DFT results

In the lab, MgCuAl2 (Cmcm) shows a volume of 16.55 Å³/atom (diffraction). r2SCAN predicts that MgCuAl2 (Cmcm) has an average volume per atom of 16.2 A^3/atom.
r²SCAN (on a learned potential's structures, which DFT didn't relax again where its forces were small, with any size correction from that potential's own relaxations) gives scheelite calcium tungsten oxide (ion: Ca, by: vacancy, directions: 1) a calcium vacancy migration energy of 1.94 eV.
As measured, BaLu2Se4 (Pnma) has a density of 6.97 g/cm³ (CaFe2O4 type, X-ray). r²SCAN+rVV10 gives BaLu₂Se₄ (No. 62) a density of 6.94 g/cm³, a signed distance to the hull of all other phases (positive above) of -68 meV atom⁻¹ and a cohesive energy per atom of 5.42 eV per atom.
r2SCAN predicts that HfO2: the (−111) surface of monoclinic HfO2 with 3 F, 1 O and 2 H added, structure 58b3e0 has a total energy change from the initial state of -1.15 eV.